formula	space group	case	experiment	method	remark	computed smallest valence-to-conduction band gap at the same k-point [eV]
perovskite YGaO3	Pnma	(001) surface, 10.5 Å film	-	r2SCAN+D3(BJ)	-	3.379
AuInTe₂(100)	P2₁, No. 4	13.7 Å thick layer	-	DFT-HSE06	-	1.181
titanium(IV) oxide	Pnma, No. 62	-	TiO2 (anatase, I41/amd): smallest direct gap = 3.5 eV	HSEsol	-	4.868
Sb2OS2	Cmc21	(100) surface, 3.9 Å film	-	DFT-HSE06	doubtful: the cells may differ in a second way, such as a distortion that only some of them made, so their differences needn't come from the stated change	2.296
Si₂GeSn(100)	Fmm2, No. 42	12.1-Å-thick slab passivated with hydrogen	-	r2SCAN+rVV10	-	1.147
Pb₂SSe	Fmmm, No. 69	-	PbS0.5Se0.5 (alloy, Fm-3m): band gap = 0.33 eV (300 K)	r2SCAN+rVV10	-	0.627
Al₄NP₃(112̄0)	R3m, No. 160	3.7 Å thick layer	-	HISS	-	3.444
Rb2CuVS4	Fddd	(010) surface, 16.6 Å film	-	DFT-PBEsol	-	0.861